First-principles data

| Compound | Symmetry | System | experiment | Functional | Result |
|---|---|---|---|---|---|
| SrTa2O6 | P-31m | - | SrTa2O6 (orthorhombic, Pnma): band gap 4.4 eV | LDA | calculated smallest direct gap 4.395 eV |
| Ba2InTaO6 | Fm-3m | - | - | GW (G₀W₀@HSE06) | calculated smallest direct gap 6.502 eV |
| InGa5BAs7 | R3m | +3% uniaxial strain along [0001], other dimensions held | - | HISS | calculated smallest direct gap 0.366 eV; energy relative to the unstrained cell 10.84 meV/atom; uniaxial stress, positive in tension 5.170 GPa |
| LuAgF4 | P4/mmm | - | - | HSE06 | calculated smallest direct gap 4.657 eV; median energy of the optical transitions 14.49 eV |
| BiTeF | P3m1 | -0.8% uniaxial strain along [11-20] | - | HSE06+D3 | calculated smallest direct gap 1.889 eV; energy relative to the unstrained cell -0.008 meV/atom; uniaxial stress, positive in tension -0.442 GPa |
| SrMgO4 | C2 | - | - | HSE06 | calculated smallest direct gap 5.469 eV |
| CaMg3Ta2N6 | P1 | - | - | optB86b-vdW | calculated smallest direct gap 3.120 eV |
| InCdGaF6 | P312 | +3.6% biaxial strain in the (0001) plane, other dimensions held | - | GW (G₀W₀@HSE06) | calculated smallest direct gap 6.489 eV |
| ordered Mg0.75Zn0.25S0.5Se0.5 | R3m | - | - | evGW0@r2SCAN | calculated smallest direct gap 4.036 eV |
| ZrSnSSe3 | P3m1 | at 2 GPa | - | HSE06+D3 | calculated smallest direct gap 1.629 eV |
| stannite Cu2HgGeS4 | - | +3.38% shear strain between [001] and [110] | unstrained Cu2HgGeS4 (high-temperature orthorhombic, Pmn21): band gap 1.6 eV | HSE06 | calculated smallest direct gap 1.095 eV |
| ordered In0.4Al0.6P0.8Sb0.2 | R3m | -1% biaxial strain in the (11-20) plane | - | DSH | calculated smallest direct gap 1.345 eV |
| scheelite-type calcium molybdate | - | -1% uniaxial strain along [001] | unstrained CaMoO4 (I41/a): band gap 4.76 eV (single crystal, optical absorption edge) | HSE06 | calculated smallest direct gap 4.878 eV |
| Cs2KNaOI2 | Immm | - | - | HSE06 | calculated smallest direct gap 2.768 eV |
| KLi2P | R3m | - | - | LDA | calculated smallest direct gap 0.465 eV |
| zinc selenide | P3m1 | on the lattice of ZnS | ZnSe (F-43m): band gap 2.7 eV (p-type) | HSE06 | calculated smallest direct gap 3.166 eV |
| Ca4Po3Te | Pm-3m | +3.6% biaxial strain in the (001) plane | - | PBEsol | calculated smallest direct gap 1.386 eV |
| Cd3ZnSe3Te | Pm | - | - | PBEsol | calculated smallest direct gap 0.597 eV |
| RbKCdO2 | I4mm | - | - | M06-SX | calculated smallest direct gap 3.202 eV |
| BaMgSe2 | Cmcm | - | - | GW (G₀W₀@PBEsol) | calculated smallest direct gap 3.297 eV |
| Y2Sc3N5 | R3m | - | - | PBEsol | calculated smallest direct gap 2.212 eV |
| Lu2YAlO6 | R-3 | on the lattice of La2YAlO6 | - | LDA | calculated smallest direct gap 3.649 eV |
| Mg4ZnO5 | Immm | - | - | HSE06 | calculated smallest direct gap 5.463 eV |
| BeZnS2 | I-42d | - | - | HSE06 | calculated smallest direct gap 4.158 eV |